Calculated properties

LaYO4 in P21/m, No. 11; HSE06 hybrid DFT; formation energy: -3.01 eV per atom
Zn6Mg5 in Cmmm, No. 65; r2SCAN meta-GGA; formation energy: -0.10 eV per atom
Ti4Fe3CaO12 in Im-3, No. 204; HSE06 hybrid DFT; formation energy: -2.71 eV per atom
Ga2Te3 in Cc, No. 9; r2SCAN+rVV10; formation energy: -0.38 eV per atom [measured: Ga2Te3 (F-43m): formation enthalpy -199 kJ/mol, or -0.4125 eV/atom (298 K, calorimetry)]
Ti5Ni3Li4O16 in Cm, No. 8; r2SCAN+U; formation energy: -2.53 eV per atom
Na2CuP in Cmcm; HSE06 hybrid DFT; formation energy: -0.44 eV per atom
ZrSc5C4 in C2/m, No. 12; r2SCAN meta-GGA; formation energy: -0.67 eV per atom
TaFeSr2O6 in P21/c, No. 14; r2SCAN meta-GGA; formation energy: -2.94 eV per atom
karrooite (Ti2MgO5) in Cmcm, No. 63; r2SCAN+U; formation energy: -3.27 eV per atom [measured: formation enthalpy -2509 kJ/mol (298 K, NIST-JANAF thermochemical tables)]
AlTa6C4 in Cmcm, No. 63; r2SCAN meta-GGA; formation energy: -0.61 eV per atom
HgSnS3 in Cmc21; HSE06+D3; formation energy: -0.34 eV per atom
In4GeSe4 in Pa-3, No. 205; r2SCAN+rVV10; formation energy: -0.57 eV per atom